Crystal & Space group & System & Functional & Remark & Result & measured \\
\hline
beta-AlNi & - & - & r2SCAN & - & elastic constant C44 135.3 GPa; Poisson's ratio from the Hill-averaged bulk and shear moduli 0.294; isotropic aggregate VP 6.884 km/s; polycrystalline shear wave velocity 3.716 km/s; Debye temperature from elastic constants 543.7 K & C44 113 GPa (β2 (CsCl type), single crystal, 298 K), Poisson's ratio 0.31 (single crystal, aggregate average of measured single-crystal constants) \\
Ti2ZrHfBa4O12 & Amm2 & -1% biaxial strain parallel to (100) & r2SCAN & - & calculated Eg 2.82 eV & - \\
Cd2Cs2Cl3Br3 & Pmm2 & - & optB88-vdW & - & electron effective mass m* 0.19 m₀ & - \\
D022 Al3V & I4/mmm & +2.4% biaxial strain parallel to (001) & r2SCAN+rVV10 & - & density of electronic states g(E) within roughly 0.2 eV on either side of the Fermi level 0.224 states/eV per atom; ⟨vF⟩ 1.964 10⁵ m/s; energy relative to the unstrained structure 15.87 meV atom⁻¹; ⟨σ∥⟩ (tension positive) 7.056 GPa & - \\
löllingite (FeAs2) & - & - & PBE & - & calculated Eg 0.27 eV & band gap 0.2 eV (marcasite, single crystal, electrical resistivity) \\
Cd2Pt & Fm-3m & - & PET-OMat-S (machine-learned potential) & - & average volume per atom 22.5 Å3/atom & - \\
TaAsCl & - & isolated sheet & PBE & - & calculated Eg 0.00 eV & - \\
Hf3Zr & Pmm2 & - & PBEsol & - & unit-cell edge length a 3.172 Å; lattice parameter b 5.023 Å; unit-cell parameter c 5.482 Å; calculated density 11.92 g/cc; ⟨dNN⟩ 3.105 Å; minimum first-shell distance around Hf 3.102 Å & - \\
HgSnSeTe & P4/mmm & - & PBEsol & - & E_f -0.19 eV per atom & - \\
Co4Nb9Si & I4/mcm & - & PBE & - & average volume per atom 15.6 Å3/atom & - \\
α-WB & I41/amd & -0.8% biaxial strain in the (001) plane & SCAN & - & density of electronic states g(E) within roughly 0.2 eV on either side of the Fermi level 0.277 states/eV per atom & - \\
InTe & P-6m2 & - & PET-OMat-S+D3(BJ) (machine-learned potential) & - & average volume per atom 35.2 Å3/atom & InTe (Fm-3m): volume 29.22 Å³/atom (diffraction) \\
Cu3AgO2 & Cmce & uniaxial [100] strain of +2%, laterally clamped & WC & - & calculated direct gap Eg,dir 0.487 eV & - \\
Si2GeSn & P-4m2 & -1% strain applied along the [001] axis & r2SCAN & - & lowest zone-center optical phonon frequency (negative if imaginary) 84.20 1/cm & - \\
BiP3Se2Te4 & Imm2 & pressurized to 4 GPa & r2SCAN & - & density of electronic states g(E) within roughly 0.2 eV on either side of the Fermi level 0.505 states/eV per atom & - \\
Fe2Ni4GeSi & P4/mmm & - & r2SCAN & - & calculated Eg 0.00 eV & - \\
TiSiTaC3 & C222 & - & PET-OMAD-S (machine-learned potential) & - & polycrystalline shear wave velocity 3.209 km/s; Debye temperature from elastic constants 463.5 K & - \\
Sn3HfSe8 & - & isolated sheet, ε_biax = +1% in plane & PBEsol & - & ionization potential 5.93 eV & - \\
Fe2Hf & Fd-3m & - & PBEsol & - & calculated density 11.82 g/cc; ⟨dNN⟩ 2.574 Å; unit-cell edge length a 6.883 Å; mean Fe-site bond distance (CN = 6) 2.434 Å & a = 7.02 Å \\
W7Al & Cmmm & - & GFN1-xTB (tight binding) & - & average volume per atom 16.8 Å3/atom & - \\
CdI2-type HfS2 & - & - & r2SCAN+rVV10 & without LO-TO splitting & highest-frequency Γ mode without LO–TO splitting 337 1/cm & highest zone-centre phonon 337.4 cm⁻¹ (1T, single crystal, 300 K, Raman scattering) \\
SnAgCoMn & F-43m & -0.8% strain applied along the [111] axis & SevenNet-l3i5 (machine-learned potential) & - & energy relative to the unstrained structure 0.310 meV atom⁻¹; uniaxial stress (tension positive) -0.789 GPa & - \\
ZrHfSi2O8 & Pmm2 & pressurized to 7.5 GPa & PBEsol & - & calculated Eg 2.49 eV & - \\
Ba2CsAsCl2 & P-6m2 & +2.25% strain applied along the [11-20] axis & MACE-MPA-0 (machine-learned potential) & - & lowest zone-center optical phonon frequency (negative if imaginary) 28.29 1/cm & - \\